Calculated properties

compound; space group; system; experiment; functional; remark; top zone-centre optical mode [cm⁻¹]
Sr2Co3O5; Immm, No. 71; -; -; rigid-ion Morse (force field); without LO-TO splitting; 594
Ba2SH2; I4/mmm, No. 139; -; -; PET-MAD-S 1.6 (machine-learned potential); without LO-TO splitting; 902
ZrSn2S2Se4; P3m1, No. 156; -; -; MACE-MPA-0+D3(BJ) (machine-learned potential); without LO-TO splitting; 310
Ta9Sn2Pb; C2/m, No. 12; -2.4% (100) biaxial strain; -; r2SCAN; without LO-TO splitting; 216
Zn2SiO4; Pbam, No. 55; -; -; PBEsol; without LO-TO splitting; 793
Sr2ZnO2Br2; C2/m, No. 12; -; -; r²SCAN+D3(BJ)-ATM; without LO-TO splitting; 700
W3MoSe8; P-6m2; -; -; r²SCAN+rVV10; without LO-TO splitting; 355
TaVTi4Ga2; I4/mmm, No. 139; -; -; r2SCAN; without LO-TO splitting; 278
orthorhombic SiS2; -; -1% strain applied along the [100] axis; unstrained SiS2 (bulk chain structure of edge-sharing tetrahedra, Ibam): highest zone-centre phonon = 630 cm⁻¹ (Raman); rev-vdW-DF2; without LO-TO splitting; 600
Li2AgAs; P63/mmc, No. 194; -; -; HSE06; without LO-TO splitting; 446
MoB3; R-3m, No. 166; +0.8% (0001) biaxial strain; -; PBEsol; without LO-TO splitting; 939
HfZrMoRh; P4mm, No. 99; -; -; PBEsol; without LO-TO splitting; 217